Calculated properties

Sc2YN3 (Immm) by DFT (PBE) (remark: without LO-TO splitting) -> ω_max(Γ) 534 cm-1
ordered In₀.₈Ga₀.₂Sb (R3m) by PET-OMat-S (machine-learned potential) (remark: without LO-TO splitting) -> ω_max(Γ) 191 cm-1
HfMgO₃ (Cmce) by SevenNet-0 (machine-learned potential) (remark: without LO-TO splitting) -> ω_max(Γ) 683 cm-1
NiPtCoCu (Pmmm) by SevenNet-l3i5 (machine-learned potential) (remark: without LO-TO splitting) -> ω_max(Γ) 248 cm-1
CdZnSe2 (P-4m2) by AM05 (remark: without LO-TO splitting) -> ω_max(Γ) 206 cm-1
SiO₂ (Imma), (100) plane strained biaxially by -0.8% by Tersoff (force field) (remark: without LO-TO splitting) -> ω_max(Γ) 1254 cm-1 [measured: unstrained SiO2 (rutile (stishovite), P42/mnm): highest zone-centre phonon 967 cm⁻¹ (Raman scattering)]
FeSi₂ (P4/mmm), uniaxial strain ε = +0.75% along [100] by DFT (PBE) (remark: without LO-TO splitting) -> ω_max(Γ) 540 cm-1
VZr₅N₆ (C2/m) by MACE-MPA-0 (machine-learned potential) (remark: without LO-TO splitting) -> ω_max(Γ) 511 cm-1
LiCsSO (P3m1) by SevenNet-0 (machine-learned potential) (remark: without LO-TO splitting) -> ω_max(Γ) 834 cm-1
Al₆N₅Sb (P3m1) by SevenNet-0 (machine-learned potential) (remark: without LO-TO splitting) -> ω_max(Γ) 739 cm-1
Hg2SSe (R3m), on the lattice of Cd2SSe by PET-OMat-S (machine-learned potential) (remark: without LO-TO splitting) -> ω_max(Γ) 239 cm-1
MgCaCl4, sheet by SevenNet-0 (machine-learned potential) (remark: without LO-TO splitting) -> ω_max(Γ) 278 cm-1